{"formula": "Li2Zn3Al", "sg": "R-3m", "xc": "DFT (r2SCAN)", "density of states within about 0.2 eV of the Fermi level [states/eV per atom]": 0.258, "Drude plasma energy (mean over directions) [eV]": 5.845, "Drude plasma energy (in the basal plane) [eV]": 5.810, "Drude plasma energy (along c) [eV]": 5.915, "resistivity times mean free path, ρλ (mean over directions) [10⁻¹⁶ Ω m²]": 13.84, "resistivity times mean free path, ρλ (in the basal plane) [10⁻¹⁶ Ω m²]": 13.97}
{"formula": "cubic MoGe", "sg": "Pm-3m", "case": "cell parameters taken from MoSi", "xc": "HSEsol", "density of states within about 0.2 eV of the Fermi level [states/eV per atom]": 0.889}
{"formula": "ScMoSnN", "sg": "P63mc", "xc": "DFT (r2SCAN)", "density of states within about 0.2 eV of the Fermi level [states/eV per atom]": 0.312}
{"formula": "orthorhombic MnIr", "sg": "Pmma", "xc": "DFT-LDA", "remark": "not the ground state; doubtful", "density of states within about 0.2 eV of the Fermi level [states/eV per atom]": 0.857, "mean Fermi velocity [10⁵ m/s]": 3.874}
{"formula": "tetragonal Rh₅Pt", "sg": "P4/mmm", "case": "cell parameters taken from Pd₅Pt", "xc": "DFT-LDA", "density of states within about 0.2 eV of the Fermi level [states/eV per atom]": 1.615}
{"formula": "tetragonal Ta₂Pb", "sg": "I4/mmm", "case": "-3.6% (110) biaxial strain", "xc": "PBEsol+SOC", "density of states within about 0.2 eV of the Fermi level [states/eV per atom]": 0.407, "mean Fermi velocity [10⁵ m/s]": 4.506}
{"formula": "D022-Mn₃Ga", "case": "uniaxial strain ∥ [001]: +2%, transverse dimensions constant", "xc": "optB88-vdW", "density of states within about 0.2 eV of the Fermi level [states/eV per atom]": 0.785, "mean Fermi velocity [10⁵ m/s]": 2.839, "spin polarisation near the Fermi level [%]": -56.58, "largest spin moment on one atom [μB]": 2.994, "experimental value": "unstrained Mn3Ga (D0_22, I4/mmm): ordered moment 3.29 μB (for Mn, 2b site, total magnitude, tilted 21 deg from c-axis, neutron diffraction)"}
{"formula": "WAlO4", "sg": "Cmmm", "case": "+2% biaxial strain in the (001) plane", "xc": "hybrid DFT (HSE06)", "density of states within about 0.2 eV of the Fermi level [states/eV per atom]": 0.056, "energy relative to the unstrained cell [meV/atom]": 12.87, "mean in-plane stress, positive in tension [GPa]": 10.20}
{"formula": "C15 TiCo₂", "xc": "MS1", "density of states within about 0.2 eV of the Fermi level [states/eV per atom]": 1.335}
{"formula": "LiCaRuGa3", "sg": "R3m", "case": "+0.75% biaxial strain in the (0001) plane", "xc": "OFR2", "density of states within about 0.2 eV of the Fermi level [states/eV per atom]": 0.622}
{"formula": "tetragonal NbWC", "sg": "P4/nmm", "xc": "optB86b-vdW", "density of states within about 0.2 eV of the Fermi level [states/eV per atom]": 0.496}
{"formula": "cubic ScCuPb", "sg": "F-43m", "case": "cell parameters taken from ScAuPb", "xc": "WC", "density of states within about 0.2 eV of the Fermi level [states/eV per atom]": 0.203, "mean Fermi velocity [10⁵ m/s]": 3.748}
{"formula": "hcp Pb", "sg": "P63/mmc", "case": "started as C2/m", "xc": "WC", "density of states within about 0.2 eV of the Fermi level [states/eV per atom]": 0.535, "mean Fermi velocity [10⁵ m/s]": 11.93}
{"formula": "Cu3Au-type Mn₃Ge", "case": "-1% (001) biaxial strain", "xc": "mBEEF", "density of states within about 0.2 eV of the Fermi level [states/eV per atom]": 0.811, "mean Fermi velocity [10⁵ m/s]": 1.567, "spin polarisation near the Fermi level [%]": -77.31, "largest spin moment on one atom [μB]": 2.408, "energy relative to the unstrained cell [meV/atom]": 0.644, "mean in-plane stress, positive in tension [GPa]": -1.449, "experimental value": "unstrained Mn3Ge (Pm-3m): ordered moment 0.87 μB (powder, for Mn, saturation magnetisation per Mn)"}
{"formula": "Ti4CN3", "sg": "Cmmm", "xc": "DFT (r2SCAN)", "density of states within about 0.2 eV of the Fermi level [states/eV per atom]": 0.357, "shear modulus (Hill average) [GPa]": 205.0, "Young's modulus (Hill average) [GPa]": 496.6, "Poisson's ratio (Hill average)": 0.211, "longitudinal speed of sound in a polycrystal [km/s]": 10.31, "transverse speed of sound in a polycrystal [km/s]": 6.239}
{"formula": "tetragonal Y₂FeZnC", "sg": "P4/mmm", "case": "uniaxial strain ∥ [110]: +3.6%, transverse dimensions constant", "xc": "HSE12s", "density of states within about 0.2 eV of the Fermi level [states/eV per atom]": 0.411, "energy relative to the unstrained cell [meV/atom]": 10.66, "uniaxial stress, positive in tension [GPa]": 5.263}
{"formula": "α-Pt₂Si", "case": "+1% uniaxial deformation along [001]", "xc": "DFT (r2SCAN)", "density of states within about 0.2 eV of the Fermi level [states/eV per atom]": 0.231, "mean Fermi velocity [10⁵ m/s]": 11.45, "Drude plasma energy (mean over directions) [eV]": 7.448, "Drude plasma energy (in the basal plane) [eV]": 6.239, "Drude plasma energy (along c) [eV]": 9.410, "resistivity times mean free path, ρλ (mean over directions) [10⁻¹⁶ Ω m²]": 10.89}
{"formula": "tetragonal LaTi₂Ir₃", "sg": "P4/mmm", "xc": "DFT (PBEsol)", "remark": "doubtful", "density of states within about 0.2 eV of the Fermi level [states/eV per atom]": 0.397}
{"formula": "rhombohedral Al₅P₃BiSb", "sg": "R3m", "case": "+5.4% [1-100]/[0001] shear strain", "xc": "DFT-LDA", "density of states within about 0.2 eV of the Fermi level [states/eV per atom]": 0.081, "energy relative to the unstrained cell [meV/atom]": 6.420, "shear stress [GPa]": 1.575}
{"formula": "tetragonal Nb₂Ni", "sg": "I4/mcm", "case": "+1.6% (100) biaxial strain", "xc": "DFT (r2SCAN)", "density of states within about 0.2 eV of the Fermi level [states/eV per atom]": 1.100, "energy relative to the unstrained cell [meV/atom]": 6.643, "mean in-plane stress, positive in tension [GPa]": 4.228}
{"formula": "hexagonal Sc₃GaAl₃Ge₂", "sg": "P-62m", "xc": "AM05", "density of states within about 0.2 eV of the Fermi level [states/eV per atom]": 0.433}
{"formula": "NbRh2Zn", "sg": "I4/mmm", "xc": "DFT (PBEsol)", "density of states within about 0.2 eV of the Fermi level [states/eV per atom]": 0.380, "mean Fermi velocity [10⁵ m/s]": 5.686, "shear modulus (Hill average) [GPa]": 82.51, "Young's modulus (Hill average) [GPa]": 221.3, "elastic constant C11 [GPa]": 289.4, "elastic constant C12 [GPa]": 188.2}
{"formula": "tetragonal V₂Sn", "sg": "I4/mmm", "xc": "DFT (r2SCAN)", "density of states within about 0.2 eV of the Fermi level [states/eV per atom]": 0.636, "mean Fermi velocity [10⁵ m/s]": 3.376}
{"formula": "rhombohedral ZrNbMoP₃", "sg": "R3", "case": "cell parameters taken from TaNbMoP₃", "xc": "r2SCAN+SOC", "density of states within about 0.2 eV of the Fermi level [states/eV per atom]": 0.158}
{"formula": "cubic ScCu₂Zn", "sg": "Fm-3m", "case": "cell parameters taken from ScAu₂Zn", "xc": "optB88-vdW", "density of states within about 0.2 eV of the Fermi level [states/eV per atom]": 0.783, "mean Fermi velocity [10⁵ m/s]": 4.359}
{"formula": "orthorhombic TiRh₂Zn", "sg": "Pmmm", "xc": "optB86b-vdW", "density of states within about 0.2 eV of the Fermi level [states/eV per atom]": 0.298, "mean Fermi velocity [10⁵ m/s]": 2.409}
{"formula": "Be2SnGeBi2As2", "sg": "C2", "xc": "AM05", "density of states within about 0.2 eV of the Fermi level [states/eV per atom]": 0.044}
{"formula": "MgPt2In", "sg": "I4/mmm", "case": "+1.5% biaxial strain in the (001) plane", "xc": "hybrid DFT (HSE06)", "density of states within about 0.2 eV of the Fermi level [states/eV per atom]": 0.263, "mean Fermi velocity [10⁵ m/s]": 9.929, "energy relative to the unstrained cell [meV/atom]": 3.326, "mean in-plane stress, positive in tension [GPa]": 2.563}
{"formula": "trigonal LaYZn₂In₂", "sg": "P-3m1", "xc": "DFT (r2SCAN)", "density of states within about 0.2 eV of the Fermi level [states/eV per atom]": 0.521, "shear modulus (Hill average) [GPa]": 44.76, "Young's modulus (Hill average) [GPa]": 109.1, "elastic constant C11 [GPa]": 139.4, "elastic constant C12 [GPa]": 40.32, "elastic constant C13 [GPa]": 39.08}
{"formula": "tetragonal Mo₂PtRh", "sg": "I4/mmm", "xc": "DFT (r2SCAN)", "density of states within about 0.2 eV of the Fermi level [states/eV per atom]": 0.675, "mean Fermi velocity [10⁵ m/s]": 5.199, "Drude plasma energy (mean over directions) [eV]": 6.845, "Drude plasma energy (in the basal plane) [eV]": 7.202, "Drude plasma energy (along c) [eV]": 6.068, "resistivity times mean free path, ρλ (mean over directions) [10⁻¹⁶ Ω m²]": 7.389}
{"formula": "cubic TiRu₂Ge", "sg": "Fm-3m", "case": "+5.4% [110]/[001] shear strain", "xc": "rev-vdW-DF2", "density of states within about 0.2 eV of the Fermi level [states/eV per atom]": 0.068, "energy relative to the unstrained cell [meV/atom]": 14.27, "shear stress [GPa]": 6.052}
{"formula": "Sc2IrCu", "sg": "Fm-3m", "case": "+0.8% biaxial strain in the (110) plane", "xc": "MGGAC", "density of states within about 0.2 eV of the Fermi level [states/eV per atom]": 0.532, "mean Fermi velocity [10⁵ m/s]": 5.006}